First-principles data

crystal  space group  experiment  method  volume [Å³/atom]
Nb₂FeB₂  Pbam  -  r²SCAN  11.5
RbBePO4  P63  -  r2SCAN+rVV10  12.9
MnAl₂O₄  Imma  -  r2SCAN+U+rVV10  9.8
LiMnCrBr₆  R3  -  r²SCAN  25.5
Li₃AlP₂  Ibam  -  r²SCAN  16.5
LiBF₄  Cmcm  LiBF4 (P3121): volume = 12.67 Å³/atom (200 K, diffraction)  PBE0  10.7
KHSeO3  P-1  -  r²SCAN  14.2
FeAlO₃  Pna2₁  volume = 9.85 Å³/atom (298 K, diffraction)  r2SCAN+U  9.9
CsCaBi  P4/nmm  -  r2SCAN+rVV10  44.4
Cu₃CoO₆  R3  -  r2SCAN+U  9.2
NiBe7C2  I4/mmm  -  r²SCAN  7.4
Li₂ZrS₃  P2₁/m  -  GGA-PBE  18.2
LuPtPb  P6̄2m  -  r²SCAN  21.8
KY(SO₄)₂  C2  -  r²SCAN  14.1
PaO₂H  Fm3̄m  -  r²SCAN  9.9
V₄Al  I4/mmm  -  r²SCAN  14.1
CaCuSeF  P4/nmm  -  r²SCAN  16.3
Re₂CoB₂  Immm  -  r²SCAN  9.8
Li2CuCl4  C2/m  -  r2SCAN+rVV10  18.5
Li₂SrSnSe₄  I4̄2m  -  GGA-PBE  26.1
NiAs-type CrSb  -  volume = 19.88 Å³/atom (diffraction)  r²SCAN  20.9
Ti₂Be₂Al  Cmmm  -  r²SCAN  13.1
MnPa₂O₆  Immm  -  r2SCAN+U  12.6
CoBe₂Al  Fm3̄m  -  r²SCAN  9.7
SrAg  Pm3̄m  SrAg (Pnma): volume = 31.59 Å³/atom (diffraction)  r²SCAN  29.6
Hg3Te2Br2  I213  volume = 31.01 Å³/atom (diffraction)  r2SCAN+rVV10  31.4
Ni3In2Se2  R-3m  -  r²SCAN  17.1
CaCdO₂  P6₃/mmc  -  r2SCANh  13.3
Ra(N₃)₂  C2/m  -  r²SCAN  18.2
KMo₂TeF₅  P4/mmm  -  r2SCAN+U  19.3
CsTlF₄  P2₁/c  -  r2SCAN+rVV10  18.9
RbAuTe  Pmma  volume = 36.20 Å³/atom (diffraction)  GGA-PBE  38.8